1. orthorhombic Fe₂PtPd (Pmmm, no. 47): WC (remark: doubtful: it includes the strain energy of another functional's geometry) formation enthalpy -0.12 eV/atom
2. LaIrGe (I41md): AM05 volume 22.1 Å³ per atom
3. CuPt-ordered In₀.₅Ga₀.₅P (R3m, no. 160): PBEsol density ρ 4.506 g cm⁻³, mean NN distance 2.402 Å, cell parameter a 3.998 Å, unit-cell edge length c 19.68 Å, mean distance d_avg of the 4 nearest atoms from the Ga site 2.402 Å
4. rhombohedral FePd (R3̄m, no. 166): PBE net magnetic moment μ 1.61 Bohr magnetons per atom; vs observed: Fe0.5Pd0.5 (alloy, Fm-3m): saturation moment per atom = 1.586 μB
5. Ag2Cu7Sn2Bi (P3m1): LDA density of electronic states g(E) within roughly 0.4 eV on either side of the Fermi level 0.251 states/eV per atom
6. hexagonal NaBiO₂ (P6₃/mmc, no. 194): GLLB-SC calculated band-gap energy 1.97 eV
7. HfTi3Si3Ge (Pm), -1.6% biaxial strain in the (010) plane: PBEsol cell parameter a 4.986 Å, unit cell dimension b 3.729 Å, unit-cell edge length c 6.506 Å, density ρ 6.575 g cm⁻³, mean NN distance 2.507 Å, shortest Hf–neighbor distance in the first coordination shell 2.577 Å
8. monoclinic ordered W₀.₁₂₅Mo₀.₈₇₅ (P2/m, no. 10): PBEsol cell parameter a 2.716 Å, unit cell dimension b 8.867 Å, unit-cell edge length c 5.197 Å, density ρ 11.53 g cm⁻³, mean NN distance 2.712 Å, β (conventional cell) 100.0 degrees